DFT results

At the r2SCAN meta-GGA level, Ba$_2$BiTaO$_6$ (I4/m) shows a V/N of 15.8 Å3/atom.

At the r2SCAN meta-GGA level, MgHfIr2 (P4/mmm) shows a V/N of 16.1 Å3/atom.

At the r2SCAN meta-GGA level, KCaH3 (Pm-3m) shows a V/N of 17.7 Å3/atom.

At the r2SCAN meta-GGA level, NaBeSi (P4/nmm) shows a V/N of 17.1 Å3/atom.

At the r2SCAN+rVV10 level, MoAsTe (P6$_3$/mmc) shows a V/N of 22.2 Å3/atom.

At the r2SCAN meta-GGA level, NaSrLaF6 (P3) shows a V/N of 14.1 Å3/atom.

According to r2SCAN+rVV10, ordered Na$_{0.5}$Li$_{0.5}$MgAs (P6$_3$mc) has a V/N of 20.4 Å3/atom.

At the r2SCAN meta-GGA level, CaCdGe$_2$O$_6$ (R3) shows a V/N of 11.5 Å3/atom.

According to HSE06+D3, KMg2InCl6 (P21/m) has a V/N of 23.2 Å3/atom.

At the r2SCAN+rVV10 level, ThTiBr$_8$ (P$\bar{4}$3m) shows a V/N of 44.1 Å3/atom.

According to r2SCAN+rVV10, caesium tetrabromozincate (Pnma) has a V/N of 36.8 Å3/atom. As measured, it has a volume of 38.24 Å³/atom (diffraction).

According to r2SCAN meta-GGA, Rb3SbO3 (P213) has a V/N of 23.9 Å3/atom.

At the r2SCAN+rVV10 level, Ba$_2$N$_2$Cl (C2/c) shows a V/N of 23.1 Å3/atom.

According to DFT (PBEsol), Heusler Ru$_2$VSi has a V/N of 12.7 Å3/atom.

At the DFT (PBEsol) level, Pb$_3$Zr$_2$N$_2$S$_2$ (P$\bar{3}$m1) shows a V/N of 22.0 Å3/atom.

According to r2SCAN meta-GGA, AgVO3 (R3c) has a V/N of 11.2 Å3/atom. When AgVO3 (C2/c) is measured, the volume is 14.08 Å³/atom (diffraction).

According to r2SCAN+rVV10, Ca3Pd2H7 (I4/mmm) has a V/N of 11.4 Å3/atom.

At the r2SCAN meta-GGA level, Na$_2$RhH$_5$ (P4/mmm) shows a V/N of 11.4 Å3/atom.

According to r2SCAN+rVV10, PdZrSe$_2$S$_2$ (R$\bar{3}$m) (spin polarization neglected) has a V/N of 22.6 Å3/atom.

At the r2SCAN meta-GGA level, Li$_3$ScF$_6$ (R3) (spin polarization neglected) shows a V/N of 10.2 Å3/atom.

At the r2SCAN+rVV10 level, K$_3$P$_{11}$ (R32) shows a V/N of 29.5 Å3/atom. In the lab, K3P11 (Pbcn) shows a volume of 26.83 Å³/atom (diffraction).

According to r2SCAN+rVV10, stannous sulfide (Ama2) has a V/N of 24.4 Å3/atom. Measurements on SnS (Pnma) find a volume of 24.19 Å³/atom (diffraction).

According to r2SCAN+D4, TiGe$_2$TeF$_6$ (P1) has a V/N of 18.7 Å3/atom.

According to r2SCAN+rVV10, Li$_3$B$_4$C$_4$ (P$\bar{6}$m2) has a V/N of 8.2 Å3/atom.